Simulation summary

compound; symmetry; system; functional; remark; result; measured
Cu2Al3; P-3m1; Ir substituting for Al (11-fold site), 1 in 18; r2SCAN; -; "cell parameter a 4.116 Å; c-axis length 4.947 Å; average nearest-neighbor distance at the 11-coordinate dopant site 2.647 Å; volumetric strain based on volume per atom -0.232 %"; -
tetragonal YbMn2Ge2 (ytterbium manganese germanide); I4/mmm, no. 139; -; PBEsol; -; "spin polarization P close to the Fermi level -21.60 %; highest spin moment of any atom 2.013 μB"; ordered moment 3.03 μB (for Mn, at 10 K, by neutron diffraction, on a powder)
tetragonal Mg-La-Y compound Mg5La4Y; P4/mmm, no. 123; -; PBEsol; without LO-TO splitting; highest optical phonon frequency at Γ 214 1/cm; -
tetragonal Mg-Y-Sc compound MgY2Sc (110) surface; P4mm, no. 99; 14.9 Å film; PBEsol; -; surface energy γ 1.06 J/m^2; -
trigonal Lu-Rh-Sn compound LuRhSn; P31m, no. 157; neutral rhodium-on-tin antisite defect (RhSn), 27-atom cell; HSE06; -; density of states within about 0.4 eV of the Fermi energy 0.429 states/eV per atom; -
orthorhombic RhAsS; Pca2_1, no. 29; substitutional iridium impurity at the rhodium site (IrRh), 1 in 8; PET-OMat-S+D3(BJ) (machine-learned potential); -; ΔE_sub 0.17 eV; -
L12 ZrPt3; Pm-3m; (111) surface, 9.2 Å film; r²SCAN+D3(BJ); -; work function φ 5.09 eV; -
monoclinic InAl3Sb4 (indium aluminum antimonide); Cm, no. 8; (010) facet, 11.1 Å film; HSE12; -; calculated bandgap energy 1.29 eV; -
Ag2HgSI2; Cmc21; (100) surface, 20.3 Å film; HSE06; -; calculated bandgap energy 2.46 eV; -
WMo3Se8; Cm; -; HSE06+D3(BJ); -; calculated bandgap energy 1.40 eV; -
rhombohedral Ag-Cu-Al compound AgCu3Al3 (11-20) surface; R3m, no. 160; 4.1 Å film; PBEsol; -; calculated bandgap energy 0.00 eV; -
cubic tungsten dioxide (WO2); Fm-3m, no. 225; (110) facet, 5.2 Å film; PET-OMAD-S (machine-learned potential); -; surface energy γ 1.49 J/m^2; -
monoclinic Mn-Fe compound Mn2Fe (001) surface; C2/c, no. 15; 5.9 Å film; vdW-DF-cx; doubtful; calculated bandgap energy 0.00 eV; -
tetragonal Mg-Zr-Ti compound MgZr2Ti (110) surface; P4/mmm, no. 123; 6.4 Å film; r2SCAN; -; density of states within about 0.2 eV of the Fermi energy 1.456 states/eV per atom; -
monoclinic vanadium tetraphosphide (VP4); C2/c, no. 15; (001) facet, 10.8 Å film; LDA; -; calculated bandgap energy 0.00 eV; -
tetragonal Ti5TaSb2 (titanium tantalum antimonide); P-4m2, no. 115; neutral titanium vacancy (VTi) (site 2 of 2), 32-atom cell, from the pure elements; PBEsol; -; formation energy 1.64 eV; -
Li4CaSb2; R-3m; (11-20) surface, 9.3 Å film; PBEsol; -; IP 3.93 eV; -
monoclinic RuFeTe4 (ruthenium iron telluride); P2/m, no. 10; neutral ruthenium vacancy (VRu), 24-atom cell; HSE06; doubtful; "total spin magnetic moment of the cell 0.250 μB; highest spin moment of any atom 0.104 μB"; -
rhombohedral Ir-Co compound IrCo; R3m, no. 160; -; r2SCAN; not the ground state; "density of states within about 0.4 eV of the Fermi energy 1.052 states/eV per atom; spin polarization P close to the Fermi level -34.58 %; highest spin moment of any atom 2.023 μB"; -
monoclinic LaY5Sb6 (lanthanum yttrium antimonide); C2/m, no. 12; substitutional strontium impurity at the yttrium site (SrY) (site 3 of 3), 1 in 15; PBEsol; -; "cell parameter a 7.593 Å; lattice parameter b 13.16 Å; c-axis length 7.591 Å; average nearest-neighbor distance at the 6-coordinate dopant site 3.179 Å; volumetric strain based on volume per atom 1.224 %"; -
trigonal HfMoGe (hafnium molybdenum germanide); P31m, no. 157; neutral germanium vacancy (VGe) (next to 3 Hf and 6 Mo), 27-atom cell; PBEsol; -; density of states within about 0.4 eV of the Fermi energy 0.678 states/eV per atom; -
Ba2AgSi (barium silver silicide); -; (11-20) film, about 9 Å thick (on the ordered crystal's own axes), with Zn for the outermost Ag; HSE03; -; calculated bandgap energy 0.00 eV; -
PdNi2P; -; (010) film, about 8 Å thick (on the ordered crystal's own axes), with Pt for the outermost Pd; rev-vdW-DF2; -; work function φ 5.32 eV; -
Rh2ZnGe; Fm-3m; (110) surface, 4.2 Å film; PBEsol+DMFT; -; "maximum dynamically screened moment of a d shell in the paramagnetic state 0.064 μB; max. instantaneous d moment 1.135 μB; quasiparticle mass enhancement 1/Z 1.131"; -